Formula & Space group & Case & Theory & Remark & Result & measured \\
\hline
hexagonal calcium palladium oxide (CaPdO3) & P6_3/mmc & - & mBJ & - & hole mass (harmonic mean over directions) 2.516 m_e & - \\
tetragonal ordered Mg0.6Hg0.4Se & I-4m2 & - & PBEsol & - & volume 27.3 Å³/atom & - \\
In2Al5P4As3 & R3m & - & PET-MAD-S 1.6 (machine-learned potential) & - & volume 23.0 Å³/atom & - \\
rhombohedral PbSi6C3 & R3m & - & HSE06 & - & density of states within about 0.2 eV of the Fermi level 0.116 states/eV per atom & - \\
C14H22CuN4 & P-1 & at 0.5 GPa & rVV10 & doubtful: the cell isn't fully relaxed & mean electron mass 4.45 m_e & - \\
tetragonal La2ScAg intermetallic & I4/mmm & - & PBEsol & - & density of states within about 0.2 eV of the Fermi level 1.214 states/eV per atom & - \\
Nb3Ta2Mo2 & R-3m & - & PET-OMAD-S (machine-learned potential) & - & elastic constant C44 59.07 GPa; Poisson's ratio (Hill average) 0.380; longitudinal speed of sound in a polycrystal 4.595 km/s; transverse speed of sound in a polycrystal 2.023 km/s; elastic Debye temperature 265.2 K & - \\
monoclinic cobalt palladium iridium germanide (CoPd2IrGe8) & C2 & - & r2SCAN & - & energy of formation -0.14 eV/atom & - \\
cubic TiAl3 & - & uniaxial strain ∥ [110]: -2% & EAM (force field) & without LO-TO splitting & top optical phonon 413 cm-1 & - \\
tetragonal cesium copper carbide (CsCuC2) & P4/mmm & lattice fixed to that of RbCuC2 & r2SCAN & - & onset of strong absorption (10 per μm) 2.376 eV; reflectance at 589 nm 16.33 %; refractive index at 589 nm 2.282; extinction coefficient at 589 nm 0.372; refractive index at 193 nm 1.647; extinction coefficient at 193 nm 0.258 & - \\
trigonal magnesium mercury zinc telluride (Mg3HgZn4Te8) & P3m1 & - & WC & - & computed smallest direct gap 0.742 eV & - \\
cubic Ca2MgSO6 & Fm-3m & - & SevenNet-0 (machine-learned potential) & - & energy of formation -2.12 eV/atom & - \\
SrLaVO4 & Cmmm & - & HSE06 & - & net moment 0.29 μB/atom & - \\
SiSe2 & Ibam & +1.5% uniaxial strain along [100] & N12 & - & hole mass (harmonic mean over directions) 1.627 m_e & - \\
orthorhombic Zr2MnNi2 intermetallic & Immm & - & MACE-MPA-0 (machine-learned potential) & without LO-TO splitting & top optical phonon 270 cm-1 & - \\
FeNi3Ag & Cmcm & - & HISS & - & computed band gap 0.00 eV & - \\
NaHg & Pm-3m & - & LDA & doubtful: it includes the strain energy of another functional's geometry & energy of formation -0.25 eV/atom & NaHg (Cmcm): formation enthalpy = -11 kcal/mol \\
monoclinic SbS2 & C2/m & - & r²SCAN+D3(BJ) & - & volume 23.8 Å³/atom & - \\
Ga2TeS & R3m & -1% uniaxial strain along [1-100] & GW (G0W0 from r²SCAN) & - & computed band gap 1.70 eV & - \\
cubic antiperovskite Sr3SiO & - & - & r2SCAN & doubtful: the gap is so narrow that the bands may be crossed or inverted & computed band gap 0.07 eV & Sr3SiO (Pnma): band gap = 0.84 eV (powder, diffuse reflectance) \\
CsCl-type CoSi & - & uniaxial strain ∥ [111]: +1% & vdW-DF-cx & - & net moment 0.22 μB/atom & - \\
tetragonal strontium lead oxide (Sr3Pb5O8) & I4mm & - & r2SCAN & doubtful & hole mass (harmonic mean over directions) 1.835 m_e & - \\
trigonal W2Mo2Se3Te5 & P3m1 & biaxially strained by -4.5% in the (0001) plane, cell otherwise fixed & r²SCAN+rVV10 & - & hole mass (harmonic mean over directions) 0.564 m_e; energy relative to the unstrained cell 62.62 meV/atom; mean in-plane stress, positive in tension -10.27 GPa & - \\
rhombohedral lead zinc sulfide (Pb2Zn3S5) & R3m & under 3 GPa pressure & r2SCAN & - & volume 23.4 Å³/atom & - \\
rhombohedral WCr4Mo2 intermetallic & R-3m & - & PBEsol & - & energy of formation 0.08 eV/atom & - \\
orthorhombic titanium palladium nickel germanide (Ti2Pd3NiGe3) & Amm2 & - & SevenNet-l3i5 (machine-learned potential) & - & energy of formation -0.55 eV/atom & - \\
rhombohedral Pd3Pb4 intermetallic & R-3m & - & PET-MAD-S 1.6 (machine-learned potential) & - & lowest optical phonon at the zone centre (negative if imaginary) 48.61 cm⁻¹ & - \\
orthorhombic hafnium niobium phosphide (HfNb2P) & Cmcm & - & PBEsol & - & volume 16.9 Å³/atom & - \\
trigonal ZnBAsO5 & P3_121 & - & PBEsol & - & volume 10.3 Å³/atom & - \\
rhombohedral Hg2Zn2S3Se & R3m & - & HSE06 & - & density 6.183 g/cm³; mean distance to the nearest neighbour 2.453 Å; lattice constant a 4.055 Å; lattice constant c 40.01 Å; mean distance from the Hg site to its 4 nearest neighbours 2.540 Å & - \\
tetragonal iron cadmium germanide (Fe4Cd3Ge) & P4/mmm & - & PET-OMat-S (machine-learned potential) & - & lowest optical phonon at the zone centre (negative if imaginary) -31.24 cm⁻¹ & - \\
hR24-WB3 & R-3m & - & r2SCAN & - & lattice constant a 5.200 Å; lattice constant c 9.385 Å; density 9.803 g/cm³; mean distance to the nearest neighbour 1.871 Å & - \\